First-principles data

Calculations on Cr2Sr3O8 in R-3m with HSE06 yield a formation energy of -2.44 eV/atom.
Calculations on antifluorite Be2B with r2SCAN+D4 yield a bulk modulus K of 150 GPa. Experiment gives Be2B (Fm-3m) a bulk modulus of 124 GPa (298 K, adiabatic).
Calculations on rock-salt CsH in Fm-3m with PET-OMATPES (a learned potential that was trained on r2SCAN), at its own relaxed structure and not DFT's yield a volume per atom of 32.7 A^3/atom. As measured, CsH (Fm-3m) has a volume of 32.40 Å³/atom (diffraction).
Calculations on InGdBa2Te5 in Cmc21 with PBE yield a calculated lowest direct bandgap of 0.73 eV.
With BLYP, we obtain for coulsonite (V2FeO4) a spin magnetic moment of Fe of 3.14 μB and a spin magnetic moment of V of 1.52 μB. As measured, V2FeO4 (Fd-3m) has an ordered moment of 0.85 μB (spinel, for V).
Calculations on AlB2-type HfB2 with r2SCAN yield a G_iso of 253 GPa, an effective isotropic Young modulus Y of 575 GPa, an isotropic Poisson's ratio of 0.134, a C11 of 623 GPa, a C12 of 66.3 GPa and a C13 of 129 GPa. Measurements on it find a shear modulus of 223 GPa (ceramic), a Young's modulus of 500 GPa (AlB2 type) and a Poisson's ratio of 0.12 (298 K).
With RPBE, we obtain for szomolnokite (FeSO4·H2O) a G_iso of 20.9 GPa, an effective isotropic Young modulus Y of 52.9 GPa, an isotropic Poisson's ratio of 0.265, a C11 of 79.9 GPa, a C12 of 43.0 GPa and a C13 of 18.2 GPa.
Calculations on Li2B4O7 in I41cd with vdW-DF-cx yield a calculated lowest direct bandgap of 6.24 eV. As measured, Li2B4O7 (I41cd) has an optical gap of 7.3 eV (absorption edge).
With MS2, we obtain for Tl2Cd2(SO4)3 in P213 a formation energy of -1.33 eV/atom.
With HSE06 with spin-orbit coupling, we obtain for Pb3BiP3O12 in Cc (using the r²SCAN-relaxed structure) a calculated VBM–CBM gap of 4.18 eV.
With revPBE+D3, we obtain for CdSb-type ZnSb a formation energy of 0.04 eV/atom. In experiments on it, the formation enthalpy is -4.552 kcal/mol (298 K).
Calculations on α-Al2O3 in R-3c with MS2 yield a C33 of 495 GPa, a C44 of 149 GPa and a C66 of 166 GPa. In the lab, Al2O3 (R-3c) shows a C33 of 498.1 GPa (single crystal, 300 K), a C44 of 145 GPa (sapphire, single crystal) and a C66 of 167 GPa (trigonal, single crystal).
Calculations on gamma-CuI with r2SCAN+D4 yield a length of lattice vector a of 5.993 Å. As measured, it has a = 6.04 Å (zincblende (B3), 298 K).
With PBE+D3, we obtain for orthorhombic FeSe2 a spin magnetic moment of Fe of 0.00 μB.
Calculations on rutile MgF2 in P42/mnm with PET-MAD, Reuss's bound at 300 K, on a structure that the potential relaxed and DFT didn't yield a bulk modulus K of 98 GPa. In experiments on MgF2 (P42/mnm), the bulk modulus is 101.9 GPa (adiabatic).
Calculations on In4Se3 in Pnnm with BLYP (remark: it relaxed far from the starting structure) yield a formation energy of -0.50 eV/atom.